Simulation summary

GLLB-SC gives a Ge2SeTe(010) slab (Cm) (10.1 Å thick film) a calculated band gap of 1.33 eV.

PBEsol predicts that the point defect Pb_{Ga} (next to 3 As and 1 Sb) in InGa2AsSb2 (P3m1) (1 out of 8) has a density of states within about 0.4 eV of the Fermi level of 0.151 states/eV per atom.

LDA predicts that the point defect V_{O}^0 (site 2 of 10) in Ta3NbO10 (Pm) (28-atom supercell) (remark: doubtful: the moment doesn't fit the electron count, so bands are partly filled on this k-mesh) has a net spin moment of the cell of 0.551 μB and a largest spin moment on one atom of 0.163 μB.

MACE-MPA-0 (machine-learned potential) gives TiO2 (P42/nmc) a volume of 10.5 Å³/atom. Measurements on TiO2 (P42/mnm) find a volume of 10.41 Å³/atom (diffraction).

PBEsol predicts that the (001) surface of PtPb4 (Ccce) (13.4 Å film) has a mean distance to the nearest neighbour of 2.793 Å, a distance between the film's outermost nuclei of 12.15 Å and a shortest distance between two atoms of 2.697 Å.

HSE06@PBE predicts that a two-dimensional crystal of Ga2TeSe (remark: doubtful) has an electron affinity of 4.03 eV.

LDA (VWN) predicts that an Au3Mg2(0001) slab (P-3m1) (5.6 Å thick film) (remark: doubtful: it includes the strain energy of another functional's geometry) has a surface energy of 0.80 J/m2.

PBE predicts that the point defect V_{Ga}^0 (site 1 of 3) in Ga3Al3NAs5 (Pmm2) (24-atom host supercell, chemical potentials taken from the elemental phases) has a formation energy of 3.17 eV.

PBEsol predicts that the point defect Al_{Ni} (site 4 of 4) in RuNiSi (Pm) (1 out of 8) has a substitution energy of -0.02 eV.

PBE predicts that RuO2 (P42/mnm) has a density of states within about 0.4 eV of the Fermi level of 0.637 states/eV per atom.

PBE gives a Ta4InTe4Se4(001) slab (F-43m) (11.2 Å thick film) a mean distance to the nearest neighbour of 2.630 Å, a distance between the film's outermost nuclei of 9.064 Å and a shortest distance between two atoms of 2.474 Å.

r2SCAN gives the (010) surface of Al6P2As3Sb (Cm) (18.2 Å film) a surface energy of 0.78 J/m2.